Calculated properties

C2Ge2Sn (C2/m) / PET-OMAD-S (machine-learned potential) (remark: doubtful: it relaxed to a cell whose proportions differ from the given one's by over 8%) / formation energy per atom: 0.60 eV/atom
NbSeS (Pm) / rev-vdW-DF2 / formation energy per atom: -1.04 eV/atom
BiFS (P3m1) / HSEsol / calculated electronic band gap: 2.06 eV
Zr6IrSe2 (P-62m) / optPBE-vdW / mean atomic volume: 20.4 Å^3/atom
Ag7AuIn2Sb (Cm) / HSE / calculated electronic band gap: 0.00 eV
ordered InP0.25As0.5Sb0.25 (I-4) / GGA-PBEsol / reflectivity at 589 nm: 39.64 % / index of refraction at 589 nm: 3.692 / Im(ñ) at 589 nm: 1.565 / index of refraction at 193 nm: 0.924 / Im(ñ) at 193 nm: 2.256
ordered Zr0.5Ti0.5SeTe (P3m1) / rev-vdW-DF2 / formation energy per atom: -1.02 eV/atom
BiCaNPb2 (P4/mmm) / BEEF-vdW / electronic density of states near the Fermi level (within about 0.2 eV): 0.365 states/eV per atom
Hg5ZnS3Se3 (P3m1) / N12 / formation energy per atom: -0.20 eV/atom
CoGe (P63/mmc), started as wurtzite / HSE12s / calculated electronic band gap: 0.00 eV; vs expt.: CoGe (P213): band gap 0 eV (metallic, no gap)
MnO8Pt3 (R-3m) / HSE06+BSE / binding energy of the lowest zero-momentum exciton: 0.529 eV / lowest optically allowed excitonic transition energy: 2.223 eV
magnesium germanium nitride (R-3m), +1% strain along [1-100], no Poisson relaxation / HSE / mean nearest-neighbour distance: 2.070 angstrom / smallest first-neighbour distance of germanium: 2.027 angstrom / largest Ge–ligand distance in the first coordination shell: 2.044 angstrom
tetragonal zinc phosphide / EV93 / calculated electronic band gap: 0.61 eV; vs expt.: band gap 1.5 eV
RuV7 (Im-3m) / HISS (remark: without LO-TO splitting) / highest phonon wavenumber at q = 0 (without LO–TO splitting): 299 cm-1
In5C3N (P63mc), +1.5% biaxial strain in the (10-10) plane / PET-OMAD-S (machine-learned potential) / E_strained − E_unstrained: 4.042 meV per atom / average in-plane normal stress (+ tensile, − compressive): 2.542 GPa
Co2Ga4NiY (R-3m), -1% [0001] uniaxial strain / r²SCAN / electronic density of states near the Fermi level (within about 0.2 eV): 0.524 states/eV per atom / E_strained − E_unstrained: 0.707 meV per atom / σ (uniaxial, tension positive): -1.525 GPa
SrCaPd2O6 (Amm2), -2.4% uniaxial strain along [010] / LAK / harmonic average of the effective mass of holes over crystal directions: 2.161 mₑ
FeMgSc2 (P4/mmm), (001) biaxial strain, ε_∥ = +2%, ε_⊥ = 0 / HSE12 / E_strained − E_unstrained: 9.508 meV per atom / average in-plane normal stress (+ tensile, − compressive): 3.815 GPa
C2O6S2Sb2 (C2/c), at 6 GPa / DFT-LDA / effective mass of electrons: 0.85 mₑ
O6SnSrZr2 (R3) / GGA-PBEsol (remark: doubtful: two programs disagree under PBEsol) / harmonic average of the effective mass of holes over crystal directions: 1.474 mₑ
CrRh4 (I4/m) / PBEsol+SOC / calculated electronic band gap: 0.00 eV
K2O13V6 (C2/m) / PBE+U / calculated band gap on the k-point mesh, which may exceed the true gap (0 if below 0.1 eV): 0.79 eV
Co2MoTi (P4/mmm), at 10 GPa / r²SCAN-L (remark: doubtful: it includes the strain energy of another functional's geometry) / enthalpy relative to the I4/mmm phase: 8.08 meV per atom
CaCu2Sn2Y (P-3m1) / PET-MAD-S 1.6 (machine-learned potential) / elastic stiffness constant C44: 36.47 GPa / ν_H: 0.228 / polycrystalline longitudinal sound velocity: 4.158 km s⁻¹ / polycrystalline transverse sound velocity: 2.468 km s⁻¹ / Debye temperature derived from elastic moduli: 287.9 K